First-principles data

Within LDA, rock salt gallium mononitride (under uniaxial strain of +2% in the [001] direction) is found to have a volume of 9.2 A^3/atom. Experimentally, unstrained GaN (P63mc) has a volume of 11.52 Å³/atom (diffraction).
Ga1 In6 Lu1 N8 in P3m1 was studied in GGA-PBEsol, where its lowest optical phonon frequency at Γ (imaginary shown as negative) equals 34.28 1/cm, its direction-averaged lattice contribution to the thermal conductivity at 300 K equals 40.90 W/(m·K), its basal-plane (⊥ c) lattice thermal conductivity at T = 300 K equals 49.09 W/(m·K), its c-axis κ<sub>lat</sub> at 300 K equals 24.53 W/(m·K) and its directionally averaged lattice thermal conductivity at 300 K without isotope scattering equals 41.35 W/(m·K).